Simulation summary

With r2SCAN, we obtain for trigonal NaHf5Zr4Al6C12Bi2 (space group #164) a volume of 14 Å³ per atom.
Calculations on orthorhombic TiV2CrTc2 (space group #65) with r2SCAN yield a volume of 14 Å³ per atom.
Calculations on Cs2Ba25Ti2O28 (space group P4mm) with r²SCAN+rVV10 yield a density of 5.19 g/cm³, an energy above competing phases of 34 meV/atom, a cohesive energy of 5.35 eV/atom and a states at Fermi level of 0.10 per eV per atom.
With r2SCAN, we obtain for Hf3Au4Sn4 (space group I-42m) a density of 11.32 g/cm³, an energy above competing phases of -35 meV/atom and a cohesive energy of 4.60 eV/atom.
With r2SCAN, we obtain for the (110) surface of Nb3Ge (space group P42/n) a work function of 3.7 eV.
With HSE06, we obtain for monoclinic BiSc3(BO3)4 (space group #15) a computed least direct gap of 5.43 eV and a computed band gap with spin-orbit coupling of 4.32 eV.
Calculations on monoclinic CaAlTaO5 (110) (space group #14) (against: SiC) with r2SCAN (remark: about 0.8 eV more on a face of like energy) yield a semilocal ionisation energy of 6.92 eV and a semilocal electron affinity of 2.43 eV.
With r2SCAN, we obtain for triclinic RbGaH3 (space group #2) a bulk modulus of 10 GPa.
With r2SCAN, we obtain for MnNi (space group P21/m) a volume of 12 Å³ per atom. Experiment gives MnNi (P4/mmm) a volume of 11.89 Å³/atom (diffraction).
With DD-RSH-CAM with spin-orbit coupling, we obtain for PbHf(BO3)2 (space group R-3) a computed excess of the least direct gap over the band gap by DD-RSH-CAM of 0.18 eV.
Calculations on cubic Ba4Ag3Si20 (211) (space group #218) with r2SCAN yield a surface energy of 0.9 J/m².
Calculations on CoSe (space group F-43m) with r²SCAN+rVV10 yield a density of 5.54 g/cm³ and a cohesive energy of 4.12 eV/atom. In the lab, CoSe (B8, P63/mmc) shows a density of 7.647 g/cm³. In the lab, CoSe (P63/mmc) shows a cohesive energy of 721 kJ/mol (heats of formation).
With r2SCAN, we obtain for Ti16N17 (space group P-6m2) a volume of 10 Å³ per atom.
Calculations on tetragonal LaNi2Ge2 (103) (space group #139) with RPBE yield an adsorption energy of H by RPBE of 0.00 eV, an adsorption energy of S by RPBE of -1.53 eV and an adsorption energy of H less that of S by RPBE of 1.53 eV.
With r2SCAN, we obtain for KNbO2 (space group P-62m) a bulk modulus of 123 GPa.
With r²SCAN+D4, we obtain for tetragonal lithium hydroxide (LiOH) (space group #129) a net moment of 0.0 μB per atom.